Calculated properties

In experiments on Lu2O3 (Ia-3), the shear modulus is 69.31 GPa (Mn2O3 type, polycrystal, 293 K, 96% dense, resonance), the Young's modulus is 204 GPa and the Poisson's ratio is 0.287 (polycrystal, 95.7% dense, 293 K, sonic resonance). We ran rVV10 on cubic Lu2O3 and found that its isotropic shear modulus is 68.4 GPa, its isotropic Young's modulus is 179 GPa, its isotropic Poisson's ratio is 0.304, its elastic constant C11 is 229 GPa, its elastic constant C12 is 114 GPa and its elastic constant C13 is 114 GPa. Experimentally, MgO (Fm-3m) has a formation enthalpy of -601.7 kJ/mol (NaCl type, 298 K). We ran vdW-DF3-opt2 on MgO and found that its energy of formation is -2.93 eV/atom. When V4O7 (P-1) is measured, the band gap is 0.15 eV. We ran PBEsol with its own U and V on V4O7 in P-1 (using the r2SCAN+U-optimized structure) and found that its calculated band gap is 2.46 eV. Experimentally, LuPO4 (I41/amd) has a shear modulus of 73.3 GPa (Hill average of elastic constants measured by Brillouin scattering), a Young's modulus of 192.1 GPa (Hill average of elastic constants measured by Brillouin scattering), a Poisson's ratio of 0.31 (Hill average of elastic constants measured by Brillouin scattering), a C11 of 320 GPa (Brillouin scattering), a C12 of 36 GPa (Brillouin scattering) and a C13 of 115 GPa (Brillouin scattering). We ran r2SCAN+D4 on zircon-type LuPO4 and found that its isotropic shear modulus is 76.8 GPa, its isotropic Young's modulus is 200 GPa, its isotropic Poisson's ratio is 0.300, its elastic constant C11 is 314 GPa, its elastic constant C12 is 33.8 GPa and its elastic constant C13 is 109 GPa. When LiSrAl3N4 in P-1 (at the r2SCAN geometry) is calculated with G₀W₀@PBE, the calculated least direct gap is 4.88 eV. When PrFe4P12 in Im-3 is calculated with r2SCAN+D4 (remark: 4f moments left out), the net moment is 0.00 μB/atom. As measured, Ni3TeO6 (R3) has an ordered moment of 1.93 μB (for Ni, taken as equal on the three Ni sites, at 1.5 K, by neutron diffraction, on a powder). When Ni3TeO6 in R3 is calculated with PBEsol, the spin moment of Ni is 1.45 μB. In the lab, RbH (Fm-3m) shows a volume of 27.50 Å³/atom (diffraction). We ran HSE06+D3 on rock-salt RbH in Fm-3m and found that its volume is 24.9 Å³/atom. Experiment gives NaSmP2S6 (P21/c) a volume of 21.80 Å³/atom (diffraction). We ran HSE06+D3 on NaSmP2S6 in P21/c and found that its volume is 20.7 Å³/atom. In the lab, CoCl2 (R-3m) shows a volume of 21.09 Å³/atom (diffraction). When CdCl2-type CoCl2 is calculated with PBE, the volume is 24.3 Å³/atom. We ran PBEsol on KLuW2O8 in C2/c (remark: without LO-TO splitting) and found that its top optical phonon is 921 cm-1. When rocksalt MnS (at the r2SCAN geometry) is calculated with B3LYP, the calculated band gap is 2.98 eV.